Simulation summary

compound	space group	case	lab value	functional	remark	result
TiTaN2	P6_3/mmc	-	-	r2SCAN	-	theoretical density 10.59 g cm⁻³; E_hull (compound itself excluded from the hull) 70 meV/atom; atomization energy per atom 7.14 eV/atom; N(EF) 0.47 per eV per atom
CsPF6	R-3	-	-	r2SCAN+rVV10	-	volume per atom 15.2 A^3/atom
CuBr2	I-42d	-	CuBr2 (C2/m): formation enthalpy = -141.8 kJ/mol (298.15 K)	r2SCAN+rVV10	-	heat of formation -0.34 eV/atom
Li2AlO2F	P-3m1	-	-	the RPA on the volume (on PBEsol's orbitals)	-	V0 (RPA) 8.08 A^3/atom
Li5Mn3O8	C2/m	-	-	r2SCAN+U+rVV10	the magnetic order is undecided	magnetic moment per atom 0.62 μ_B/atom
Re2O5F	P4/mmm	-	-	PBE	-	shear modulus μ 104 GPa; Young's modulus 267 GPa
CrMoO4	I4_1md	double counting: following, kelvin: 600	-	PBEsol+DMFT at 600 K, paramagnetic	-	calculated energy gap of the paramagnetic state from dynamical mean-field theory 0.6 eV; largest long-lived local moment along one axis in paramagnetic DMFT 2.9 μB; largest single-axis instantaneous local moment from dynamical mean-field theory 3.06 μB
Cu3AsS4	I-42m	-	density = 4.38 g/cm³ (luzonite)	PBE	-	theoretical density 4.36 g cm⁻³; E_hull (compound itself excluded from the hull) -16 meV/atom; atomization energy per atom 3.43 eV/atom; N(EF) 0.21 per eV per atom
NaMn2PO	P4mm	-	-	HSE06	-	calculated bandgap 0.82 eV
V2O5	P-3m1	-	V2O5 (Pmmn): formation enthalpy = -370.6 kcal/mol (298.15 K)	r2SCAN	-	heat of formation -2.42 eV/atom
dimorphite (As4S3)	-	-	-	r2SCAN+D4	-	magnetic moment per atom 0.00 μ_B/atom
Be3P4O13	P1	-	-	DD-r2SCANH	-	calculated bandgap 10.74 eV
Na3LuSb2	P-3m1	-	-	r2SCAN	-	volume per atom 25.7 A^3/atom
Ti5Se3S7	Cm	-	-	HSE06	-	calculated direct gap Eg^dir 0.47 eV
Rb2HgPdCl6	I4/m	-	-	r2SCAN+rVV10	-	theoretical density 4.13 g cm⁻³; E_hull (compound itself excluded from the hull) 13 meV/atom; atomization energy per atom 2.90 eV/atom
Li2CuGe	F-43m	-	-	r2SCAN	-	heat of formation -0.33 eV/atom
cristobalite-type BPO4	I-4	-	bulk modulus = 56 GPa (powder, high-pressure X-ray diffraction)	r2SCAN	-	bulk modulus (K) 64 GPa; shear modulus μ 66 GPa; Young's modulus 148 GPa
SiPNCl6	C2/m	-	-	r2SCAN+D4	-	heat of formation -1.05 eV/atom
W2NiB2	Immm	-	-	PBE	-	magnetic moment per atom 0.00 μ_B/atom
In2BrCl	Amm2	-	-	r2SCAN+rVV10	-	heat of formation -0.87 eV/atom
Na2CoTiO4	P2/c	-	-	r2SCAN+U	-	heat of formation -2.32 eV/atom
BiPoCl	P3m1	-	-	HSE06	-	calculated direct gap Eg^dir 1.34 eV
β-Sn-type InSb	-	-	InSb (F-43m): cohesive energy = 2.81 eV per atom (with the zero-point energy taken out); InSb (cubic -43m, F-43m): density = 5770 kg/m³	r2SCAN+rVV10	-	theoretical density 7.25 g cm⁻³; E_hull (compound itself excluded from the hull) 155 meV/atom; atomization energy per atom 2.77 eV/atom; N(EF) 0.38 per eV per atom
HfPd	Pm-3m	-	-	r2SCAN	-	theoretical density 13.06 g cm⁻³; E_hull (compound itself excluded from the hull) 87 meV/atom; atomization energy per atom 5.83 eV/atom; N(EF) 0.83 per eV per atom
HgAl2S4	I-4	-	density = 4.11 g/cm³ (tetragonal, chalcopyrite type, X-ray density)	HSEsol	-	calculated direct gap Eg^dir 3.27 eV; theoretical density 4.12 g cm⁻³; E_hull (compound itself excluded from the hull) 25 meV/atom
Cs2AgMoCl6	Fm-3m	-	-	r2SCAN	-	magnetic moment per atom 0.00 μ_B/atom
ZnPS3	C2/m	-	-	r2SCAN+D4	-	volume per atom 19.9 A^3/atom
BeB2Se4	I-4	-	-	r2SCAN	-	shear modulus μ 62 GPa; Young's modulus 147 GPa
ZrRu2Zn	Fm-3m	-	-	r2SCAN	-	magnetic moment per atom 0.00 μ_B/atom
Cs3Rb3Sc2Cl12	Ia-3d	-	-	r2SCAN+rVV10	-	magnetic moment per atom 0.00 μ_B/atom
BaAlSiN3	Cc	-	-	r2SCAN	-	volume per atom 12.7 A^3/atom
YMn6Ga2Al4	Amm2	-	-	r2SCAN	-	maximum local magnetic moment 3.28 μB; Js 0.00 T; absolute spin polarisation at the Fermi level 0.0 %; energy gain of the FM state over the most stable alternative spin configuration -135 meV per magnetic atom